Computed values

PBE+U gives Ag4MnAuO5 (Cmcm, orthorhombic) a net magnetic moment μ of 0.00 μB per atom.
PBE+U gives K3Fe2F9 (P-62c, hexagonal) a net magnetic moment μ of 0.71 μB per atom.
DFT (PBE) predicts that WFeCo2P2 (Pmc21) (-4.5% biaxial strain in the (001) plane, other dimensions held) has a net magnetic moment μ of 0.41 μB per atom.
DFT (PBEsol) gives MnFePd2 (I-4m2, tetragonal) (remark: not the ground state) a net magnetic moment μ of 1.89 μB per atom.
DFT (PBEsol) gives MnWPAs (P3m1) (remark: not the ground state) a net magnetic moment μ of 0.46 μB per atom.
DFT (PBE) gives WVS4 (P-6m2) (-2% biaxial strain in the (0001) plane) a net magnetic moment μ of 0.12 μB per atom.
DFT (r2SCAN) gives ordered MnSb0.5As0.5 (P-6m2, hexagonal) a net magnetic moment μ of 1.74 μB per atom.
DFT (PBE) gives bcc Fe (Im-3m) (+1.2% uniaxial strain along [001]) a net magnetic moment μ of 2.09 μB per atom. Measurements on unstrained Fe (bcc, Im-3m) find a saturation moment per atom of 2.2 μB (0 K).
DFT (PBE) gives MnAu2 (I4/mmm, tetragonal) a net magnetic moment μ of 1.34 μB per atom. Experiment gives it a saturation moment per atom of 1.13 μB (tetragonal, in a saturating field, field-induced ferromagnetic state, fields up to 300 kOe, pulsed-field magnetization).
DFT (PBEsol) gives Heusler Ni2MnSn ((111)-plane biaxial strain: -0.8%) a net magnetic moment μ of 0.97 μB per atom. In experiments on unstrained Ni2MnSn (L2_1 Heusler, Fm-3m), the saturation moment per atom is 1.05 μB.
DFT (PBE) gives an ultrathin sheet of MnGaAlS4 (+1.5% in-plane uniaxial strain perpendicular to the shortest lattice vector) a net magnetic moment μ of 0.64 μB per atom.
PBE+U predicts that SrV2F8 (C2/m, monoclinic) has a net magnetic moment μ of 0.36 μB per atom.
DFT (PBE) predicts that K6MnTe4 (P63mc) (spins alternating (0001) planes) has a net magnetic moment μ of 0.00 μB per atom.
PBE+U gives MnNi2V2O8 (Cmce, orthorhombic) a net magnetic moment μ of 0.69 μB per atom.
hybrid DFT (HSE06) predicts that Fe4N (Pm-3m, cubic) has a net magnetic moment μ of 2.19 μB per atom. In experiments on Fe4N (Pm-3m), the saturation moment per atom is 1.8 μB.
PBE+U predicts that ScBiNi2O6 (C2, monoclinic) has a net magnetic moment μ of 0.00 μB per atom.
DFT (PBEsol) gives RuFeAl2 (P4/mmm) (at 4 GPa) (remark: doubtful) a net magnetic moment μ of 0.20 μB per atom.
DFT (LDA) gives Fe6PtCo (P4/mmm, tetragonal) ((110)-plane biaxial strain: +3%) a net magnetic moment μ of 2.19 μB per atom.
DFT (PBEsol) predicts that Cr2PtSe2Te4 (P3m1, trigonal) has a net magnetic moment μ of 0.58 μB per atom.
TPSS predicts that C1b NiMnSb has a net magnetic moment μ of 1.33 μB per atom. Experimentally, it has a saturation moment per atom of 1.34 μB (polycrystal, 5 K, SQUID magnetometry).
DFT (PBEsol) gives DyNbS4 (I-4m2, tetragonal) a net magnetic moment μ of 0.84 μB per atom.
DFT (PBE) predicts that Mn3Ni6InGa2 (P-3m1) (+2.4% biaxial strain in the (0001) plane) has a net magnetic moment μ of 1.04 μB per atom.
optB86b-vdW predicts that Co4GeTi (P-6m2, hexagonal) has a net magnetic moment μ of 0.00 μB per atom.
rSCAN gives a sheet of VSe2 (+1% biaxial strain in its plane) a net magnetic moment μ of 0.33 μB per atom.
WC gives KCrF3 (Pm-3m, cubic) a net magnetic moment μ of 0.80 μB per atom.
MS2 gives CrFeHgZn (P4mm, tetragonal) (under 2 GPa) (remark: not the ground state) a net magnetic moment μ of 1.45 μB per atom.
DFT (r2SCAN) gives La2FeAlO6 (P4/mmm, tetragonal) (under 5 GPa) (remark: doubtful) a net magnetic moment μ of 0.24 μB per atom.
DFT (PBEsol) gives CrSSe (P3m1, trigonal) a net magnetic moment μ of 0.70 μB per atom.
DFT (PBE) gives MnFe2Ni9 (P4/mmm) (+3% biaxial strain in the (110) plane) a net magnetic moment μ of 1.20 μB per atom.
DFT (PBEsol) gives FeZnO2 (C2/m, monoclinic) (remark: not the ground state) a net magnetic moment μ of 0.00 μB per atom.
PBE+U predicts that Eu3Ir4Ge4 (I-43m) has a net magnetic moment μ of 1.93 μB per atom.
hybrid DFT (HSE06) gives an ultrathin sheet of CuBrCl a net magnetic moment μ of 0.33 μB per atom.